Computed values

CrHf2N4Ti in P2/m | MACE-MPA-0 (machine-learned potential) | VRH shear modulus G 102.3 GPa | Hill Young's modulus E_H 264.6 GPa | isotropic Poisson ratio (VRH) 0.293 | longitudinal wave velocity of the polycrystalline aggregate 5.852 km s⁻¹ | transverse elastic wave velocity in the polycrystal 3.164 km s⁻¹ | elastic-constant Debye temperature T_D 481.4 K
SrScGeH in P-6m2 | r2SCAN | VRH shear modulus G 31.21 GPa | Hill Young's modulus E_H 78.59 GPa | isotropic Poisson ratio (VRH) 0.259 | longitudinal wave velocity of the polycrystalline aggregate 4.852 km s⁻¹ | transverse elastic wave velocity in the polycrystal 2.767 km s⁻¹ | elastic-constant Debye temperature T_D 331.9 K
FePd in R-3m | PET-OMat-S (machine-learned potential) | VRH shear modulus G 62.50 GPa | Hill Young's modulus E_H 165.8 GPa | elastic constant C11 242.9 GPa | elastic constant C12 122.4 GPa | elastic constant C13 98.36 GPa | elastic constant C33 310.8 GPa
MoSi in Pm-3m | PET-OMat-S (machine-learned potential) | VRH shear modulus G 60.27 GPa | Hill Young's modulus E_H 163.8 GPa | elastic constant C11 245.9 GPa | elastic constant C12 168.1 GPa | elastic constant C44 80.82 GPa | isotropic Poisson ratio (VRH) 0.359
hexagonal CW in P-6m2 | PET-OMat-S (machine-learned potential) | VRH shear modulus G 264.4 GPa | Hill Young's modulus E_H 642.7 GPa | elastic constant C11 692.2 GPa | elastic constant C12 201.9 GPa | elastic constant C13 174.8 GPa | elastic constant C33 922.7 GPa; vs experiment: shear modulus = 265 GPa, Young's modulus = 710 GPa, C11 = 720 GPa (single crystal, ultrasonic pulse-echo), C12 = 254 GPa (single crystal, ultrasonic pulse-echo), C13 = 267 GPa (single crystal), C33 = 972 GPa (single crystal)
NbO8Ti2V in C2/m | CHGNet 0.3.0 (machine-learned potential) | VRH shear modulus G 61.84 GPa | Hill Young's modulus E_H 166.9 GPa | isotropic Poisson ratio (VRH) 0.350 | longitudinal wave velocity of the polycrystalline aggregate 7.662 km s⁻¹ | transverse elastic wave velocity in the polycrystal 3.683 km s⁻¹ | elastic-constant Debye temperature T_D 551.7 K
Hg3S2Te in P3m1 | vdW-DF | VRH shear modulus G 9.46 GPa | Hill Young's modulus E_H 26.27 GPa | elastic constant C33 65.31 GPa | elastic constant C44 8.01 GPa | transverse elastic wave velocity in the polycrystal 1.180 km s⁻¹ | elastic-constant Debye temperature T_D 124.6 K
Bi2FeO6Sc in R3 | SevenNet-l3i5 (machine-learned potential) | VRH shear modulus G 45.59 GPa | Hill Young's modulus E_H 119.2 GPa | elastic constant C11 199.7 GPa | elastic constant C12 108.2 GPa | elastic constant C13 55.55 GPa | elastic constant C33 130.7 GPa
Ba3SiS in Pm-3m | SevenNet-0 (machine-learned potential) | VRH shear modulus G 13.45 GPa | Hill Young's modulus E_H 33.86 GPa | elastic constant C11 65.19 GPa | elastic constant C12 2.43 GPa | elastic constant C44 7.00 GPa | isotropic Poisson ratio (VRH) 0.258
PdPtTe2 in P-3m1 | SevenNet-0 (machine-learned potential) | VRH shear modulus G 8.38 GPa | Hill Young's modulus E_H 24.48 GPa | elastic constant C11 118.2 GPa | elastic constant C12 100.5 GPa | elastic constant C13 92.99 GPa | elastic constant C33 116.8 GPa
GaHgSeTe in P4/mmm | PET-OMAD-S (machine-learned potential) | VRH shear modulus G 23.43 GPa | Hill Young's modulus E_H 62.84 GPa | elastic constant C11 93.16 GPa | elastic constant C12 62.27 GPa | elastic constant C13 40.68 GPa | elastic constant C33 118.9 GPa
trigonal Te | PET-OMat-S (machine-learned potential) | VRH shear modulus G 11.33 GPa | Hill Young's modulus E_H 29.48 GPa | elastic constant C11 31.87 GPa | elastic constant C12 15.99 GPa | elastic constant C13 21.41 GPa | elastic constant C33 49.42 GPa; vs experiment: shear modulus = 16 GPa (trigonal), Young's modulus = 41 GPa, C11 = 32.7 GPa (trigonal, single crystal), C12 = 8 GPa, C13 = 25 GPa (trigonal, adiabatic), C33 = 72.2 GPa (single crystal, 295 K, sound velocity)
NiPd in P-6m2 | EAM (force field) | VRH shear modulus G 45.73 GPa | Hill Young's modulus E_H 124.7 GPa | elastic constant C11 228.4 GPa | elastic constant C12 136.7 GPa | elastic constant C13 98.59 GPa | elastic constant C33 245.6 GPa
Cd3Al2O6 in R3m | MACE-MPA-0 (machine-learned potential) | VRH shear modulus G 19.64 GPa | Hill Young's modulus E_H 55.99 GPa | elastic constant C11 142.3 GPa | elastic constant C12 111.3 GPa | elastic constant C13 92.35 GPa | elastic constant C33 288.4 GPa
Cd6HgTe7 in R3m | PET-OMat-S (machine-learned potential) | VRH shear modulus G 12.74 GPa | Hill Young's modulus E_H 33.96 GPa | elastic constant C11 54.90 GPa | elastic constant C12 25.46 GPa | elastic constant C13 21.57 GPa | elastic constant C33 58.42 GPa
PtPd2NiSi4 in Pm | MACE-MPA-0 (machine-learned potential) | VRH shear modulus G 65.88 GPa | Hill Young's modulus E_H 173.5 GPa | isotropic Poisson ratio (VRH) 0.317 | longitudinal wave velocity of the polycrystalline aggregate 5.400 km s⁻¹ | transverse elastic wave velocity in the polycrystal 2.796 km s⁻¹ | elastic-constant Debye temperature T_D 384.2 K
InNbO6Pb2 in Amm2 | MACE-MPA-0 (machine-learned potential) | VRH shear modulus G 31.25 GPa | Hill Young's modulus E_H 83.12 GPa
AuReZn2 in P4/mmm | PET-OMat-S (machine-learned potential) | VRH shear modulus G 30.55 GPa | Hill Young's modulus E_H 85.89 GPa | elastic constant C11 234.8 GPa | elastic constant C12 138.6 GPa | elastic constant C13 113.2 GPa | elastic constant C33 187.0 GPa
MnFeNi in I4mm | MACE-MPA-0 (machine-learned potential) | VRH shear modulus G 75.06 GPa | Hill Young's modulus E_H 184.2 GPa; vs experiment: MnFeNi (alloy, Fm-3m): shear modulus = 76.1 GPa (293 K)
Si8Sr5Zr3 in C2 | SevenNet-0 (machine-learned potential) | VRH shear modulus G 28.05 GPa | Hill Young's modulus E_H 71.83 GPa
ordered InTe0.5Se0.5 in R3m | LDA | VRH shear modulus G 15.11 GPa | Hill Young's modulus E_H 38.26 GPa | elastic constant C11 64.54 GPa | elastic constant C12 20.53 GPa | elastic constant C13 14.07 GPa | elastic constant C33 33.34 GPa
AgCl4In in C2/m | PET-OMAD-S+D3(BJ) (machine-learned potential) | VRH shear modulus G 10.57 GPa | Hill Young's modulus E_H 27.54 GPa | isotropic Poisson ratio (VRH) 0.303
AlBGa4N6 in P3m1 | PET-MAD-S 1.6 (machine-learned potential) | VRH shear modulus G 76.79 GPa | Hill Young's modulus E_H 205.0 GPa | elastic constant C11 296.0 GPa | elastic constant C12 199.7 GPa | elastic constant C13 99.70 GPa | elastic constant C33 477.8 GPa
Ni2Pd2Pt3 in R3m | MACE-MPA-0 (machine-learned potential) | VRH shear modulus G 64.32 GPa | Hill Young's modulus E_H 174.8 GPa | elastic constant C11 317.6 GPa | elastic constant C12 159.1 GPa | elastic constant C13 144.9 GPa | elastic constant C33 317.7 GPa